Simulation summary

crystal  space group  functional  remark  result  measured
AsSeI  P21/c  PBE0  it relaxed far from the starting structure  lattice constant a 9.862 Å; lattice constant b 4.385 Å; lattice constant c 14.210 Å; cell angle β 135.49 degrees  -
tetragonal potassium azide  -  r2SCANh  -  lattice constant a 6.092 Å; lattice constant c 7.012 Å  a = 6.1, c = 7.07 Å (F5_2 type)
δ′-Al3Li  Pm-3m  vdW-DF2  -  lattice constant a 4.066 Å  a = 4.01 Å (δ' (L1_2), precipitate in Al-Li alloys)
LaCu2  P6/mmm  r2SCAN+D4  -  lattice constant a 4.287 Å; lattice constant c 3.836 Å  a = 4.346, c = 3.807 Å (diffraction)
C15 V2Ta  -  RPBE  -  lattice constant a 7.180 Å  a = 7.16 Å (diffraction)
C15 Cr2Nb  -  r²SCAN  -  lattice constant a 6.917 Å  a = 6.99 Å
barium zinc oxysulfide  Cmcm  PBE0  -  lattice constant a 3.961 Å; lattice constant b 12.911 Å; lattice constant c 6.119 Å  a = 3.962, b = 12.854, c = 6.117 Å (240 K, diffraction, on the paper's own axes)
ZnAs  Pbca  r2SCAN+D4  -  lattice constant a 5.648 Å; lattice constant b 7.212 Å; lattice constant c 7.527 Å  a = 5.661, b = 7.277, c = 7.56 Å (100 K, diffraction, on the paper's own axes)
ruthenium  -  PBE0  -  lattice constant a 2.684 Å; lattice constant c 4.230 Å  a = 2.71, c = 4.28 Å (hexagonal)
chalcopyrite FeAgSe2  -  r2SCAN+D4  -  lattice constant a 5.902 Å; lattice constant c 10.875 Å  -
VPbO3Cl  Pnma  PBE+U  -  lattice constant a 10.623 Å; lattice constant b 5.328 Å; lattice constant c 7.403 Å  a = 10.022, b = 5.288, c = 7.171 Å (single crystal, 153 K, single-crystal X-ray diffraction, on the paper's own axes)
Cu2PbO2  C2/c  AM05  -  lattice constant a 8.107 Å; lattice constant b 8.249 Å; lattice constant c 6.040 Å; cell angle β 132.73 degrees  a = 8.223, b = 8.289, c = 6.015 Å (diffraction, on the paper's own axes)
CsGdCdSe3  Cmcm  revPBE+D3  -  lattice constant a 4.242 Å; lattice constant b 15.887 Å; lattice constant c 11.071 Å  a = 4.278, b = 15.832, c = 11.155 Å (153 K, diffraction, on the paper's own axes)
A15 Cr3Ga  Pm-3n  PBEsol  -  lattice constant a 4.536 Å  a = 4.645 Å (Cr3Si type)
Ba3GeS5  Pnma  vdW-DF-cx  -  lattice constant a 11.872 Å; lattice constant b 9.531 Å; lattice constant c 8.518 Å  a = 12.053, b = 9.55, c = 8.598 Å (296 K, diffraction, on the paper's own axes)
orthorhombic LaScO3  Pnma  optB86b-vdW  -  lattice constant a 5.790 Å; lattice constant b 8.078 Å; lattice constant c 5.669 Å  a = 5.791, b = 8.095, c = 5.68 Å (diffraction, on the paper's own axes)
Pt2B  P63/mmc  SCAN  -  lattice constant a 2.910 Å; lattice constant c 10.262 Å  -
rock-salt thorium monocarbide  -  RPBE  -  lattice constant a 5.377 Å  a = 5.344 Å
monoclinic neodymium dititanate  P2_1  r²SCAN  -  lattice constant a 7.671 Å; lattice constant b 5.488 Å; lattice constant c 13.108 Å; cell angle β 98.49 degrees  a = 7.675, b = 5.466, c = 13.005 Å (monoclinic layered perovskite, ceramic, X-ray diffraction, on the paper's own axes)
holmium nitride  Fm-3m  rev-vdW-DF2  -  lattice constant a 4.849 Å  a = 4.874 Å (NaCl type)
TiRu2Ge  Fm-3m  PBE  -  lattice constant a 6.081 Å  a = 6.034 Å (polycrystal, 300 K, powder X-ray diffraction)
sodium chlorate  P2_13  HSE06  -  lattice constant a 6.619 Å  a = 6.58 Å (G0_1 (NaClO3 type), diffraction)
ZrGeTe4  Cmc2_1  r2SCAN0  -  lattice constant a 4.013 Å; lattice constant b 16.833 Å; lattice constant c 11.095 Å  a = 3.979, b = 15.93, c = 10.996 Å (150 K, diffraction, on the paper's own axes)
SnZrS3  Pnma  B3LYP  it relaxed far from the starting structure  lattice constant a 10.031 Å; lattice constant b 3.802 Å; lattice constant c 15.041 Å  a = 9.188, b = 3.717, c = 13.839 Å (295 K, diffraction, on the paper's own axes)
niobium tin carbide MAX phase  -  B3LYP  -  lattice constant a 3.299 Å; lattice constant c 13.796 Å  a = 3.2, c = 13.8 Å
β-potassium hexafluoroaluminate  I4/m  B3LYP  -  lattice constant a 13.482 Å; lattice constant c 8.698 Å  -
Ta2Rb3AsS11  Cc  revTPSS  -  lattice constant a 14.586 Å; lattice constant b 13.273 Å; lattice constant c 9.761 Å; cell angle β 97.82 degrees  -
Bi3TeO9B  P6_3  SCAN  -  lattice constant a 8.781 Å; lattice constant c 5.843 Å  a = 8.751, c = 5.898 Å (293 K, diffraction)
AlB2-type lutetium diboride  -  r2SCANh  -  lattice constant a 3.233 Å; lattice constant c 3.693 Å  a = 3.246, c = 3.704 Å (hexagonal)
antiferroelectric orthorhombic sodium niobate  Pbcm  revTPSS  -  lattice constant a 5.532 Å; lattice constant b 5.599 Å; lattice constant c 15.561 Å  a = 5.501, b = 5.562, c = 15.537 Å (diffraction, on the paper's own axes)
skutterudite rhodium triantimonide  -  rVV10  -  lattice constant a 9.479 Å  a = 9.232 Å (CoAs3 type)
zircon-type yttrium chromate(V)  -  MS2  -  lattice constant a 7.133 Å; lattice constant c 6.226 Å  a = 7.089, c = 6.281 Å (zircon, 300 K, powder XRD)